rev-vdW-DF2 run on hexagonal BP (P-6m2, no. 187), -1% biaxial strain in the (0001) plane (remark: without LO-TO splitting) finished: top optical phonon = 1001 cm⁻¹ [experiment: unstrained BP (zinc blende, F-43m): highest zone-centre phonon 794 cm⁻¹ (300 K, Raman scattering)]